DFT results

| compound | symmetry | system | functional | remark | result | experiment |
|---|---|---|---|---|---|---|
| SnGe11 | Cm | - | GGA-PBEsol | - | density of electronic states g(E) within roughly 0.4 eV on either side of the Fermi level 0.058 states/eV per atom | - |
| uranyl fluoride | #166 | two-dimensional (2D) nanosheet, layer count 2 | r2SCAN+rVV10+SOC | - | cleavage energy 0.22 J/m2 | - |
| Zn2CuPt9 | #123 | Au atom occupying a Zn lattice site (Au(Zn)), 25% Au doping | HSE06 hybrid DFT | - | density of electronic states g(E) within roughly 0.4 eV on either side of the Fermi level 0.626 states/eV per atom | - |
| Lu2MgGe2 | #127 | Si atom occupying a Ge lattice site (Si(Ge)), 1 in every 12 substituted | HISS | - | density of electronic states g(E) within roughly 0.4 eV on either side of the Fermi level 0.190 states/eV per atom | - |
| InAu4Sr | #216 | - | HSE06 hybrid DFT | - | density of electronic states g(E) within roughly 0.4 eV on either side of the Fermi level 0.404 states/eV per atom | - |
| rubidium hydrosulfide | #11 | - | r2SCAN meta-GGA | - | enthalpy of formation -0.92 eV atom⁻¹ | RbHS (R-3m): formation enthalpy = -62.4 kcal/mol, or -0.902 eV/atom (298 K) |
| Mo2ZrSe4Te2 | #8 | two-dimensional (2D) nanosheet, 1 monolayer | r2SCAN+D3(BJ) | doubtful | ionization potential 5.14 eV | - |
| Nb2ScB6 | #191 | (10-10) surface, 4.6 Å slab | PBEsol+DMFT | - | maximum long-time d-shell magnetic moment in the paramagnetic phase 0.131 Bohr magnetons; largest equal-time local magnetic moment of any d shell 1.698 Bohr magnetons; m*/m_band 1.069 | - |
| ScInS2 | P63/mmc | - | GGA-PBEsol | - | theoretical minimum direct band gap 1.206 eV | - |
| Al3AuNi4 | #123 | neutral antisite Ni on the Al sublattice (Ni(Al)) (site 3 of 3), calculated in a cell of 32 atoms | r2SCAN meta-GGA | doubtful: the average over energy may be far from the value at the Fermi level itself, and can even change the other way | density of electronic states g(E) within roughly 0.4 eV on either side of the Fermi level 0.523 states/eV per atom | - |
| MnCuYTe3 | #63 | Fe atom occupying a Mn lattice site (Fe(Mn)), 1 in every 6 substituted | rVV10 | - | energy of substitution 0.44 eV | - |
| triclinic copper tungstate | #2 | In atom occupying a W lattice site (In(W)), 1 in every 4 substituted | GGA-PBEsol | not the ground state; doubtful: the moment doesn't fit the electron count, so bands are partly filled on this k-mesh | theoretical widest DOS gap near the Fermi level E_F 1.742 eV; theoretical HOMO-LUMO gap 0.000 eV | undoped CuWO4 (triclinic, wolframite-related, P-1): band gap = 2.3 eV (300 K, optical absorption) |
| Sn4AuCo | #123 | (101) surface, 11.1 Å slab | r2SCAN meta-GGA | - | surface energy γ 0.50 J/m2 | - |
| Ti4CN3 | #13 | (010) surface, 12.0 Å slab | r2SCAN meta-GGA | - | theoretical bandgap 0.00 eV | - |
| orthorhombic perovskite VScO3 | - | (001) surface, 10.0 Å slab | r2SCAN+rVV10 | - | theoretical bandgap 0.00 eV | - |
| SnBa4Si2Ge9 | #8 | - | r2SCAN meta-GGA | doubtful: it includes the strain energy of another functional's geometry | mixing energy relative to Ba4Sn3Ge9 and Ba4Si3Ge9 in the Cm structure 2.938 meV/atom | - |